Computed values

A (100)-oriented surface of Co2Al5 in No. 12 (8.4 Å thick film) was studied in optB88-vdW (remark: doubtful: it includes the strain energy of another functional's geometry), where its surface energy equals 1.52 J/m².

Within LDA, NiSnO2Cl2 in No. 25 is found to have a largest spin moment on one atom of 1.469 μB.

When Al2O3 (phase not stated) is measured, the mean surface energy is 0.905 J/m² (polycrystal). A (100)-oriented surface of Al2O3 (alumina) in No. 60 (3.5 Å thick film) was studied in LDA (remark: doubtful: it includes the strain energy of another functional's geometry), where its surface energy equals 1.82 J/m².

A (010)-oriented surface of CoP2 (cobalt diphosphide) in No. 14 (5.5 Å thick film) was studied in PET-MAD-S 1.6+D3(BJ) (machine-learned potential), where its surface energy equals 1.98 J/m².

ordered Hf0.5Zr0.5Si in No. 11 was studied in MACE-MPA-0 (machine-learned potential), where its shear modulus (Hill average) equals 102.6 GPa and its Young's modulus (Hill average) equals 251.2 GPa.

Within PBE, ScGaAl2O6 in R3 (remark: doubtful) is found to have a hole mass (harmonic mean over directions) of 1.139 m_e.

As measured, PdSbTe (P213) has a = 6.536 Å (diffraction). PdSbTe in P213 was studied in PBE, where its lattice constant a equals 6.638 Å.

N replacing C (5-fold site) in rhombohedral aluminum carbide (1/12 substitution) was studied in PET-OMat-S (machine-learned potential), where its substitution energy equals -2.08 eV.

Within PBE, HfSnTeSSe2 in No. 1 is found to have an energy of mixing from HfSnS2Se2 and HfSnTe2Se2 in the C2 structure of 0.511 meV/atom.

Within PET-MAD-S 1.6 (machine-learned potential), ordered Hg0.8Zn0.2S in No. 160 is found to have a volume of 24.7 Å³ per atom.

Within PBE, a neutral Co vacancy defect in spherocobaltite (cobalt carbonate) (40-atom host supercell) is found to have a mean outward shift of the defect site's first shell of neighbours of 0.190 Å and a largest shift of a host atom of 0.232 Å.

Sb replacing Mg in MgO (magnesium oxide) in No. 223 (1/12 substitution) was studied in PBE, where its lattice constant a equals 5.701 Å, its mean distance from the doped site to its 4 nearest neighbours equals 2.280 Å and its change in volume per atom equals 3.976 %.

Ta replacing vanadium in KNaVF6 in No. 216 (1/4 substitution) was studied in MS2, where its net spin moment of the cell equals 4 μB and its largest spin moment on one atom equals 1.268 μB.

Within HSE06, Pb replacing Sb (site 1 of 2) in a sheet of ordered BiSbS1.5Te1.5 (1/4 substitution) (remark: doubtful) is found to have a net spin moment of the cell of 0.499 μB and a largest spin moment on one atom of 0.063 μB.

orthorhombic cesium aluminum hydride was studied in HSEsol, where its calculated widest gap near the Fermi level equals 6.037 eV and its calculated gap between filled and empty levels equals 6.037 eV.

Within MEAM (force field), Si3C in Fmm2 (remark: doubtful: it relaxed to a cell whose proportions differ from the given one's by over 8%) is found to have a highest zone-centre vibration of the computed cell of 940.4 cm⁻¹ and an energy of mixing from Si and C in the I4/mmm structure of 197.3 meV/atom.